crystal; space group; system; theory; result; observed
In2AlSb3; No. 119; -; Boltzmann equation in r2SCAN+rVV10; "share of the lattice thermal conductivity that is tunnelling between modes at 300 K by the Boltzmann equation in r2SCAN 1.00 %; ratio of the best direction's lattice thermal conductivity to the worst's at 300 K by the Boltzmann equation in r2SCAN 1.72; lattice thermal conductivity in its worst direction at 300 K by the Boltzmann equation in r2SCAN 7.91 W/(m K); mean width of the phonons, as a share of their frequency, at 300 K by the Boltzmann equation in r2SCAN 0.80 %; mean lattice thermal conductivity in r2SCAN with dispersion forces at 300 K 11.69 W/(m K)"; -
CuNb3O8; No. 2; temperature: 300; DFT-HSE06; lattice thermal conductivity along c at 300 K by the Boltzmann equation in HSE06 3.36 W/(m K); -
Mn2TiO6; No. 136; -; r2SCAN, quasi-harmonic to first order; "mean linear thermal expansion at 300 K by r2SCAN 5.3 10⁻⁶/K; mean linear thermal expansion from 300 to 1000 K by r2SCAN 6.9 10⁻⁶/K; mean Grüneisen parameter at 300 K by r2SCAN 1.22; thermal pressure coefficient at 300 K by r2SCAN 3.75 MPa/K"; -
Ba2LaGaO5; No. 14; -; DFT-r2SCAN; volume 17.4 Å³/atom; -
Sc2WOs3; No. 194; (10-11) surface; DFT (LDA); surface energy 2.84 J/m2; -
InS9; R-3; -; time-dependent r2SCAN; main peak of electron energy loss by TDDFT 20.0 eV; -
Sc2WO6; No. 150; -; DFT-HSE06; energy of formation -3.05 eV/atom; -
Cd2SnSiAs4; I-4; temperature: 300, grain: 50; Boltzmann equation in PET-MAD, on a structure that the potential relaxed and DFT didn't; mean lattice thermal conductivity in grains of 50 nm at 300 K by the Boltzmann equation in a learned potential 2.13 W/(m K); -
AlGe2AsO8; Immm; -; DFT-r2SCAN; "density 5.68 g/cm³; energy above competing phases 13 meV/atom; cohesive energy 5.06 eV/atom"; -
TiNb6Al; No. 166; -; DFT-PBEsol; net moment 0.00 μB/atom; -
Mg2NiO3; Immm; temperature: 300, grain: 20; Boltzmann equation in PET-OMat, on a structure that the potential relaxed and DFT didn't; "mean lattice thermal conductivity at 300 K by the Boltzmann equation in a learned potential 24.71 W/(m K); lattice thermal conductivity in its best direction at 300 K by the Boltzmann equation in a learned potential 26.56 W/(m K); lattice thermal conductivity in its worst direction at 300 K by the Boltzmann equation in a learned potential 22.58 W/(m K); ratio of the best direction's lattice thermal conductivity to the worst's at 300 K by the Boltzmann equation in a learned potential 1.18; mean lattice thermal conductivity with one isotope of each element at 300 K by the Boltzmann equation in a learned potential 25.76 W/(m K); mean width of the phonons, as a share of their frequency, at 300 K by the Boltzmann equation in a learned potential 1.22 %"; -
Sr6NdAl7O18; No. 148; -; DFT-r2SCAN; density 4.46 g/cm³; -
Rh11VO18; P3; -; r2SCAN+U; energy of formation -1.10 eV/atom; -
MgSnAs8; C2221; -; r2SCAN+rVV10; energy of formation -0.11 eV/atom; -
Ag2HgSiSe3S; Cm; (001) surface; r2SCAN+rVV10; surface energy 0.38 J/m2; -
PtAuInBi; No. 25; -; DFT-r2SCAN; energy of formation -0.30 eV/atom; -
strontium germanate; No. 2; -; HSE06, on the structure from r2SCAN; electronic permittivity in HSE06 2.90; -
TiBeSi; No. 194; (11-24) surface; DFT-r2SCAN; surface energy 2.09 J/m2; -
Ni4V2O9; No. 165; -; r2SCAN+U; net moment 0.00 μB/atom; -
ZrAuGa; F-43m; -; DFT-r2SCAN; calculated band gap 0.79 eV; -
LiMgAgSi; F-43m; -; r2SCAN+rVV10; energy of formation -0.12 eV/atom; -
2H-tungsten disulphide; No. 194; -; DFT-HSE06; "calculated least direct gap 2.24 eV; calculated band gap with spin-orbit coupling 1.52 eV"; smallest direct gap = 1.98 eV (300 K, A exciton transition energy, exciton binding not added), band gap = 1.38 eV
ScMgRhSn; F-43m; -; r2SCAN with the gap of HSE06, with independent particles; "film's extinction coefficient k at 365 nm 2.43; film's refractive index n at 365 nm 4.09"; -
FeB-type hafnium monoboride; -; spin-orbit: if heavy; Ziman's formula (on r2SCAN's electron-phonon coupling, with PBEsol's spin-orbit correction); rise of the phonon-limited resistivity with temperature at 300 K 0.415 % per K; -
FeO; Ama2; -; r2SCAN+U; net moment 0.00 μB/atom; -
ZnGa2SiAs4; I-42m; (102) surface; DFT-r2SCAN; surface energy 0.76 J/m2; -
Si2OS3; No. 5; -; r2SCAN+D4; "shear modulus 27 GPa; Young's modulus 64 GPa"; -
NdCuSb2; No. 129; (102) surface; DFT-r2SCAN; surface energy 0.75 J/m2; -
yttrium oxytelluride; No. 139; -; DFT-HSE06; "calculated least direct gap 3.05 eV; density 5.88 g/cm³"; -
In3SbTe3; No. 8; -; DFT-HSE06; calculated band gap 0.76 eV; -
Pb4HfSn2TeO13; No. 4; (011) surface; DFT-r2SCAN; surface energy 0.89 J/m2; -
GaSbI; No. 52; -; HSE06+D3; net moment 0.00 μB/atom; -